Ba4SiBr4 (P-1) was studied in DFT (r2SCAN), where its mean atomic volume equals 43.9 Å^3/atom.

Within DFT (PBEsol), Zn₃Mg₂S₂O₃ (P1) is found to have a mean atomic volume of 14.7 Å^3/atom.

Within hybrid DFT (HSE06), Ga₃Zn₃Hf (R3̄m) is found to have a mean atomic volume of 18.2 Å^3/atom.

Ge₂Sb₂Se₅ (Cm) was studied in DFT (PBEsol), where its mean atomic volume equals 25.1 Å^3/atom.

Bi₂Mg₆N (Fm3̄m) was studied in DFT (r2SCAN), where its mean atomic volume equals 20.3 Å^3/atom.

Zr2BiO2 (I4/mmm) was studied in DFT (r2SCAN), where its mean atomic volume equals 16.3 Å^3/atom.

Hg₂CdSe₃ (Cmc2₁) was studied in DFT (PBEsol) (remark: doubtful: two programs disagree under PBEsol), where its mean atomic volume equals 28.8 Å^3/atom.

Ba2Zr3O8 (C2/m) was studied in DFT (PBEsol), where its mean atomic volume equals 16.3 Å^3/atom.

Ta2Mo5 (I4/mmm) was studied in PET-MAD-S 1.6 (machine-learned potential), where its mean atomic volume equals 16.3 Å^3/atom.

Al₂Ni₂Co (R3̄m) was studied in MACE-MPA-0 (machine-learned potential), where its mean atomic volume equals 12.1 Å^3/atom.

Within SevenNet-l3i5 (machine-learned potential), In₂AlGa₃Sb₃As₃ (P1) is found to have a mean atomic volume of 28.7 Å^3/atom.

AuAl8 (I4/mmm) was studied in DFT (PBEsol), where its mean atomic volume equals 16.1 Å^3/atom.

Ni₄YLa₃O₁₀ (Pm) was studied in DFT (PBEsol), where its mean atomic volume equals 12.4 Å^3/atom.

Mg₂SiGeO₆ (C2/m) was studied in hybrid DFT (HSE06), where its mean atomic volume equals 8.6 Å^3/atom.

AlAuS₂ (P4₂/m) was studied in DFT (r2SCAN), where its mean atomic volume equals 27.0 Å^3/atom.

Zr₄I₄BrCl₃ (P1) was studied in DFT (LDA), where its mean atomic volume equals 26.2 Å^3/atom.

PbTi₃ (Cmcm) was studied in DFT (r2SCAN), where its mean atomic volume equals 18.4 Å^3/atom.

Within PBEsol+D3(BJ), Cd₂Mg₂RbKCs₂Sb₄ (Fmm2) is found to have a mean atomic volume of 31.8 Å^3/atom.

Within TM, Ni₇Ca₃Si₂ (R3̄m) is found to have a mean atomic volume of 14.4 Å^3/atom.

Sr4InAu3N4 (I4mm) was studied in SevenNet-0 (machine-learned potential), where its mean atomic volume equals 19.7 Å^3/atom.

Experimentally, ZrGe2 (Cmcm) has a volume of 17.78 Å³/atom (diffraction). Within PET-MAD-S 1.6 (machine-learned potential), ZrGe₂ (P6₂22) is found to have a mean atomic volume of 18.4 Å^3/atom.

In₂Ni₂Ca (I4/mmm) was studied in SevenNet-l3i5 (machine-learned potential), where its mean atomic volume equals 20.3 Å^3/atom.

Within DFT (LDA), Ge2Sn2Se3Te (Amm2) is found to have a mean atomic volume of 23.9 Å^3/atom.

In experiments on AlAg (R-3m), the volume is 17.18 Å³/atom (diffraction). Within DFT (r2SCAN), AlAg (Pmmn) is found to have a mean atomic volume of 16.3 Å^3/atom.

Within DFT (r2SCAN), PdCs₂H₆ (Fm3̄m) is found to have a mean atomic volume of 20.3 Å^3/atom.

Within DFT (PBEsol), Co5Ni4Cu2Ag (Cm) is found to have a mean atomic volume of 11.1 Å^3/atom.

Within DFT (PBEsol), Y5Ru4Ga (P4/mmm) is found to have a mean atomic volume of 19.6 Å^3/atom.

Sn2SiTe3S (Cm) was studied in hybrid DFT (HSE06), where its mean atomic volume equals 36.7 Å^3/atom.

Ga₄As₃Bi (P4̄3m) was studied in GFN1-xTB (tight binding), where its mean atomic volume equals 27.3 Å^3/atom.

Within DFT (PBEsol), Ni₄PtPdCo₈ (Pm) is found to have a mean atomic volume of 11.2 Å^3/atom.

Within PET-OMAD-S (machine-learned potential), In₂NbHf₅ (I4/mmm) is found to have a mean atomic volume of 21.1 Å^3/atom.

Ni₂BaSi (Pmmn) was studied in MACE-MPA-0 (machine-learned potential), where its mean atomic volume equals 20.4 Å^3/atom.